formula  space group  theory  result
TiCu4Be  P-6m2  DFT (r2SCAN)  B_0 150 GPa
RbCuSb2Se3S  Cmcm  r2SCAN+rVV10  mass density 5.32 g cm⁻³; cohesion energy 3.24 eV/atom
KBiCu2O4  P4/mmm  r2SCAN+rVV10  mean atomic volume 13.3 Å3/atom
NaMgCl3  R-3  r2SCAN+rVV10  mass density 2.29 g cm⁻³; E_hull (compound itself excluded from the hull) 5 meV atom⁻¹; cohesion energy 3.57 eV/atom
EuTiO3Cl  C2/m  the Hubbard-I limit (on PBEsol, with multiplets scaled to measurement)  valence-band-to-4f charge-transfer energy 3.2 eV; mean lanthanide oxidation state in the Hubbard-I limit 3
Cs2SnI4  Cmce  r2SCAN+rVV10  E_form -1.25 eV/atom
RbWF6  P4_2/mcm  DFT (PBE)  highest magnetic moment on any atom 0.43 μB; μ_0M_s 0.00 T; energy advantage of parallel spin alignment over the best alternative arrangement 0.0 meV per magnetic atom
AgMg(SO4)2  C2/m  DFT (r2SCAN)  highest magnetic moment on any atom 0.46 μB; μ_0M_s 0.00 T; energy advantage of parallel spin alignment over the best alternative arrangement -14 meV per magnetic atom
RbKMn2P2  P4mm  DFT (r2SCAN)  mass density 3.43 g cm⁻³; E_hull (compound itself excluded from the hull) -2 meV atom⁻¹; cohesion energy 3.15 eV/atom
NaCaLaSb2  P3m1  DFT (r2SCAN)  theoretical electronic band gap 1.20 eV
Rb3ScBr6  Fm-3m  r2SCAN+rVV10  net magnetization 0.00 μ_B/atom
Na2CoN  P4/mmm  DFT (r2SCAN)  theoretical electronic band gap 0.67 eV
BaCaTc2O6  Pmc2_1  DFT (r2SCAN)  theoretical electronic band gap 1.41 eV
RbSb4O6I  P6/mmm  hybrid DFT (HSE06)  theoretical electronic band gap 3.38 eV
VNi8  I4/mmm  DFT (PBE)  E_form -0.12 eV/atom
LiNbO3  Pnma  DFT (PBE)  net magnetization 0.00 μ_B/atom